First-principles data

With PBEsol, we obtain for FeRhPtAl intermetallic in Pmmm, No. 47 (at 4.5 GPa) a maximum first-shell bond length around rhodium of 2.807 angstrom and a volume change of -1.982 %.
Calculations on rock-salt argentous fluoride in Fm-3m, No. 225 with CHGNet 0.3.0 (machine-learned potential) yield a volume of 16.2 Å³ per atom. When it is measured, the volume is 14.89 Å³/atom (diffraction).
Calculations on CaSn2CdO4 (calcium tin cadmium oxide) in Pm, No. 6 with LDA yield a crystal density of 5.421 g/cm^3, a ⟨dNN⟩ of 2.124 angstrom, a cell length a of 5.064 angstrom, a unit cell dimension b of 3.668 angstrom, a lattice parameter c of 7.701 angstrom and a β (conventional cell) of 103.5 °.
Calculations on Ga3PAs2 in Pmm2, No. 25 with WC yield a volume of 22.2 Å³ per atom.
With HSE06@PBE, we obtain for OII-hafnium(IV) oxide (-1% biaxial strain in the (010) plane) a theoretical lowest direct band-gap energy E_dir of 5.348 eV. When unstrained HfO2 (monoclinic, P21/c) is measured, the smallest direct gap is 5.61 eV (powder, 300 K, diffuse reflectance).
With LDA, we obtain for KYS2 (potassium yttrium sulfide) in R-3m, No. 166 (+3% biaxial strain in the (0001) plane, other dimensions held) a theoretical energy gap of 2.33 eV. In experiments on KYS2 (R-3m), the optical gap is 4.01 eV (at room temperature, from photoluminescence excitation spectra, on an Eu-doped single crystal).
Calculations on NbN in Fm-3m (on the lattice of HfN) with r2SCAN yield an elastic stiffness coefficient c44 of 66.35 GPa, a Poisson's ratio (Hill) of 0.313, a vL (polycrystal) of 6.842 km/s, a transverse acoustic velocity vT in polycrystalline form of 3.573 km/s and a θD from elastic constants of 525.9 K. Experimentally, unstrained NbN (Fm-3m) has a C44 of 117 GPa (295 K, neutron scattering), a Poisson's ratio of 0.26 (sound velocity) and a Debye temperature of 363 K (calorimetric, heat capacity). Experimentally, unstrained NbN (hexagonal epsilon-NbN, P63/mmc) has a longitudinal speed of sound of 8.77 km/s (ceramic, 300 K, ultrasonic interferometry) and a transverse speed of sound of 4.91 km/s (ceramic, 300 K, ultrasonic interferometry).
Calculations on rock-salt scandium monosulphide with LDA yield a theoretical energy gap of 0.00 eV. In the lab, it shows a band gap of 0 eV (metallic, no gap).
With r2SCAN, we obtain for calcium difluoride in Fm-3m, No. 225 a cell length a of 5.451 angstrom, a crystal density of 3.201 g/cm^3, a ⟨dNN⟩ of 2.360 angstrom, a minimum first-shell coordination distance d_min of Ca of 2.360 angstrom and a maximum first-shell bond length around calcium of 2.360 angstrom. When it is measured, a = 5.45 Å and the density is 3.18 g/cm³ (natural).
Calculations on bcc molybdenum with PBEsol yield a volume of 15.4 Å³ per atom. Experimentally, it has a volume of 15.58 Å³/atom (diffraction).
Calculations on trigonal Se in P3221 (at 1.5 GPa) with PBE+D3(BJ) yield a relative enthalpy ΔH vs. the P3121 polymorph of 0.000 meV atom⁻¹.
With PET-OMat-S (machine-learned potential), we obtain for TaNbN2 (tantalum niobium nitride) in P3m1, No. 156 a lowest optical-branch frequency at the BZ center (negative for an imaginary mode) of 85.29 cm^-1.
Calculations on SnGe2O6 in C2 (-1% biaxial strain in the (010) plane) with PBEsol yield a theoretical energy gap of 2.51 eV.
Calculations on 2H-SiGe (+2.4% uniaxial strain along [11-20], other dimensions held) with PBE0 (remark: doubtful: the step to a band edge, which was taken from another method's bands, may not hold here) yield a theoretical lowest direct band-gap energy E_dir of 1.477 eV.
Calculations on NaNCO in R3m (+0.8% uniaxial strain along [0001]) with PET-OMat-S (machine-learned potential) yield a volume of 14.8 Å³ per atom. As measured, unstrained NaNCO (R3m) has a volume of 13.93 Å³/atom (diffraction).
Calculations on Pb2HfTiO6 (lead hafnium titanium oxide) in P4/mmm, No. 123 with PBE+rVV10L yield a volume of 13.3 Å³ per atom.